First-principles data

PBEsol run on galena (lead monosulfide) (Fm3̄m, No. 225) finished: volume = 25.7 Å³ per atom; vs experiment: volume 25.98 Å³/atom (200 K, diffraction)
GFN1-xTB (tight binding) run on diamond cubic elemental silicon finished: volume = 22.0 Å³ per atom; vs experiment: volume 20.02 Å³/atom (300 K, diffraction)